Calculated properties

When In<sub>5</sub>SnSb<sub>3</sub>Te in P1 is calculated with HSE06+D3, the average volume per atom is 33.9 Å^3/atom.
When La<sub>2</sub>SnTe<sub>2</sub> in P4/nmm is calculated with r²SCAN, the average volume per atom is 34.0 Å^3/atom.
We ran r²SCAN on GdTiTaO<sub>6</sub> in P2<sub>1</sub>2<sub>1</sub>2<sub>1</sub> and found that its average volume per atom is 11.9 Å^3/atom.
When Nb<sub>5</sub>Si<sub>3</sub>B in P6<sub>3</sub>/mcm is calculated with r²SCAN, the average volume per atom is 14.8 Å^3/atom.
When Ta8Nb8InSe6S in P4mm is calculated with optB88-vdW, the average volume per atom is 18.9 Å^3/atom.
When YCuOTe in P4/nmm is calculated with HSE06, the average volume per atom is 18.7 Å^3/atom.
When LaI<sub>2</sub>F in I4/m is calculated with r2SCAN+rVV10, the average volume per atom is 36.7 Å^3/atom.
When Cs<sub>8</sub>Co<sub>3</sub>MnW<sub>2</sub>Re<sub>2</sub>N<sub>14</sub> in P1 is calculated with r²SCAN, the average volume per atom is 20.9 Å^3/atom.
We ran r²SCAN on KCa<sub>6</sub>O<sub>6</sub>(O<sub>2</sub>) in P2<sub>1</sub>/c and found that its average volume per atom is 14.1 Å^3/atom.
When Hf2Os3Ga2 in I4/mmm is calculated with r²SCAN, the average volume per atom is 15.8 Å^3/atom.
We ran r²SCAN on La<sub>12</sub>CuIr<sub>5</sub>O<sub>36</sub> in P-1 and found that its average volume per atom is 14.5 Å^3/atom.
We ran r2SCAN+rVV10 on BeHfTe in P4/nmm and found that its average volume per atom is 21.4 Å^3/atom.
We ran r²SCAN on Ni<sub>24</sub>Ru<sub>3</sub>OsZn<sub>4</sub> in Amm2 and found that its average volume per atom is 11.2 Å^3/atom.
When RbErZnSe<sub>3</sub> in Cmcm is calculated with r2SCAN+rVV10, the average volume per atom is 27.6 Å^3/atom.
We ran r²SCAN on Ta2S3 in P63/mmc and found that its average volume per atom is 18.4 Å^3/atom.
When Cs<sub>4</sub>WAs<sub>2</sub>Se<sub>2</sub> in Ccc2 is calculated with r²SCAN, the average volume per atom is 42.6 Å^3/atom.
When ScGa<sub>3</sub> in P6<sub>3</sub>/mmc is calculated with r²SCAN, the average volume per atom is 17.1 Å^3/atom. In experiments on ScGa3 (Pm-3m), the volume is 17.17 Å³/atom (diffraction).
We ran r²SCAN on Sr<sub>10</sub>As<sub>2</sub>Se<sub>7</sub> in Pnnm and found that its average volume per atom is 32.0 Å^3/atom.
When W<sub>24</sub>Mo<sub>3</sub>TcGeAs in P4mm is calculated with r²SCAN, the average volume per atom is 15.8 Å^3/atom.
We ran r²SCAN on Li2Ag9Te2 in P-4m2 and found that its average volume per atom is 20.8 Å^3/atom.
When Mg8Hg3MoSbTe11 in P1 is calculated with r2SCAN+rVV10, the average volume per atom is 33.5 Å^3/atom.
We ran r2SCAN+rVV10 on CsTh<sub>2</sub>I<sub>5</sub> in P-1 and found that its average volume per atom is 40.8 Å^3/atom.
We ran r2SCAN+rVV10 on K<sub>3</sub>Sr<sub>16</sub>Sm<sub>5</sub>SbAsS<sub>22</sub> in Cm and found that its average volume per atom is 27.2 Å^3/atom.
When CuAu6Al2 in Fmmm is calculated with r²SCAN, the average volume per atom is 16.1 Å^3/atom.